First-principles data

## TaCo2B (P21/c)
HSE06 results
V/N: 10.4 Å³ per atom

## MgZn5Se2Te4 (#156), ε_[1-100] = +2.25%, uniaxial
PET-OMat-S (machine-learned potential) results
V/N: 28.6 Å³ per atom

## tetragonal Pb3O4, ε_[110] = -1.2%, uniaxial
PET-OMat-S (machine-learned potential) results
V/N: 19.6 Å³ per atom
experimental value: unstrained Pb3O4 (P42/mbc): volume 18.20 Å³/atom (293 K, diffraction)

## NiRuAl3 (Cmcm)
r2SCAN+rVV10 results
V/N: 13.0 Å³ per atom

## Au3AgBi2In2 (#47)
PBEsol results
V/N: 21.6 Å³ per atom

## C2H4N2O2 (#14), P = 6 GPa
PET-OMAD-S+D3(BJ) (machine-learned potential) results
V/N: 7.0 Å³ per atom
experimental value: C2H4N2O2 (P21/c) at ambient pressure: volume 8.97 Å³/atom (100 K, diffraction)

## ordered Cd0.5Zn0.5Te (#25)
PET-OMat-S (machine-learned potential) results
V/N: 32.8 Å³ per atom

## PbZnSSe (R3m)
rev-vdW-DF2 results
V/N: 27.7 Å³ per atom

## Sc2FeGe4Sn2 (#139)
HSE06 results
V/N: 19.2 Å³ per atom

## Ti5Mo4 (#164), (10-10) in-plane biaxial strain of +2.4%
HSE06 results
V/N: 16.3 Å³ per atom

## Fe2CoMn3 (#10)
optPBE-vdW results
remark: not the ground state; doubtful
V/N: 10.5 Å³ per atom

## CsGeBiBr6 (#149)
PET-OMAD-S (machine-learned potential) results
V/N: 40.7 Å³ per atom

## AuIn3P2Te2 (#115)
LDA results
V/N: 28.4 Å³ per atom

## CdO (Fm-3m)
r2SCAN results
V/N: 13.2 Å³ per atom
experimental value: volume 12.94 Å³/atom (diffraction)

## Sr3Al2In4 (C2/m)
HISS results
V/N: 29.0 Å³ per atom

## NbRu5Al4 (#123)
r2SCAN results
V/N: 13.9 Å³ per atom